Computed values

CaBi2Pb [P4/mmm] / PBEsol (remark: doubtful) / mean Fermi speed 6.822 10⁵ m/s
bcc tantalum metal / PBE / density of states N(E) averaged over approximately EF ± 0.2 eV 1.304 states/eV per atom / mean Fermi speed 6.117 10⁵ m/s / G_VRH 69.60 GPa / Hill Young's modulus EH 187.4 GPa / C11 279.7 GPa / C12 165.0 GPa [measured: shear modulus = 68.9 GPa (293 K, isotropic aggregate), Young's modulus = 190 GPa (bcc, 293 K), C11 = 267 GPa (bcc), C12 = 161.1 GPa (bcc, single crystal, 300 K, adiabatic)]
HfTi3O8 [Pm], +2% biaxial strain in the (001) plane, other dimensions held / PBEsol / theoretical VBM–CBM gap 2.7 eV
LiLaAg2 intermetallic [#123], +1.6% strain applied along the [110] axis / PW91 / V/N 24 Å³ per atom
wurtzite beryllia [#186] / TPSS / theoretical lowest direct band-gap energy E_dir 7.757 eV [measured: band gap = 10.6 eV (wurtzite)]
Pb5S2Se2Te [#107], I4mm ordered phase, 60% dissimilar pairs / PBEsol / V/N 29 Å³ per atom
SnSi3O8 [#160] / MACE-MPA-0 (machine-learned potential) / V/N 20 Å³ per atom
orthorhombic nickel monosilicide [#62], +2% biaxial strain parallel to (001) / PET-OMAD-S (machine-learned potential) / strain-induced change in total energy 7.710 meV per atom / average in-plane stress (tensile positive) 5.050 GPa